First-principles data

Mn5B2Ge (Fmmm), O substituting for B, 1 in 8 by r²SCAN -> substitution energy 0.08 eV
Fr2Te3 (Cmc21) by r²SCAN -> directionally averaged hole effective mass (harmonic mean) 1.423 m_e
GaAl3N4 (P-4m2), Cd substituting for Al (site 2 of 2), 1 in 24 by HSE -> calculated max. energy gap near EF 3.665 eV, calculated gap between the highest occupied and lowest unoccupied levels 0.225 eV, total spin moment per cell 1 μ_B, largest local magnetic moment (spin contribution) 0.175 μ_B [lab value: Al0.75Ga0.25N (alloy, wurtzite, P63mc): band gap 5.25 eV (film, 300 K, deep-UV photoluminescence)]
CoIrZr2 (P4/mmm), zirconium-site niobium (Nb_Zr), substituted fraction x = 1/16 by r²SCAN (remark: not the ground state) -> density of states within about 0.4 eV of the Fermi energy 0.583 states/eV per atom, spin polarisation of the electronic states near the Fermi level 32.51 %, total spin moment per cell 13.62 μ_B, largest local magnetic moment (spin contribution) 1.720 μ_B
In7P4As3 (Cm) by r²SCAN -> cell parameter a 18.46 Å, b-axis lattice constant 4.239 Å, c-axis lattice parameter 10.37 Å
Ag6La5Sr (Cmmm) by r²SCAN -> cell parameter a 5.405 Å, b-axis lattice constant 16.26 Å, c-axis lattice parameter 7.646 Å, ρ_calc 7.065 g/cm³, average distance from each atom to its closest neighbor 3.268 Å, separation of the closest pair of atoms 3.248 Å
Al4Cu2Co (C2/m), (100) face, slab thickness = 12.5 Å by LDA -> work function 4.26 eV
Sc2Se3, Cd substituting for Sc in a sheet, 1 in 14 by r²SCAN -> cell parameter a 3.871 Å, geometric thickness (center to center of the outermost atoms) 6.413 Å, mean dopant–neighbour distance over the 6 closest atoms 3.129 Å, areal strain based on area per atom -0.354 %
CaBaB4F16 (C2/m) by LDA -> CBM effective mass 1.44 m_e
AlIrNbLi (F-43m), (110) face, slab thickness = 6.5 Å by r²SCAN -> average distance from each atom to its closest neighbor 2.568 Å, distance between the top and bottom atomic planes of the slab 6.616 Å, separation of the closest pair of atoms 2.482 Å
Zn5HgCd2S8 (Cm) by PET-OMat-S (machine-learned potential) -> Hill shear modulus 25.19 GPa, E_VRH 66.45 GPa, Poisson's ratio νH in the Hill approximation 0.319
Ga2BaSi2 (Cmcm), (100) face, slab thickness = 8.5 Å by r²SCAN -> E_surf 0.76 J/m²
W2Mo2STe7 (P3m1), neutral Te vacancy (site 3 of 7), 36-atom cell by PBEsol+DMFT -> highest long-lived on-site d-electron moment in the paramagnetic (PM) phase 0.158 μ_B, largest instantaneous d-electron local moment 1.831 μ_B
Al3PAsSb (P3m1), antimony-site germanium (Ge_Sb), at a (0001) biaxial strain of +2.4% (ordered structure's axes), site fraction 1/4 by GGA-PBEsol (remark: doubtful: the moment doesn't fit the electron count, so bands are partly filled on this k-mesh) -> calculated max. energy gap near EF 0.423 eV, calculated gap between the highest occupied and lowest unoccupied levels 0.000 eV
Y3AlSe2 (Immm) by PET-MAD-S 1.6 (machine-learned potential) -> mean atomic volume 25.7 Å³ per atom
PtTa2S6 (C2/m) by rVV10 -> density of states within about 0.2 eV of the Fermi energy 0.129 states/eV per atom, Hill shear modulus 25.24 GPa, E_VRH 64.69 GPa, Poisson's ratio νH in the Hill approximation 0.281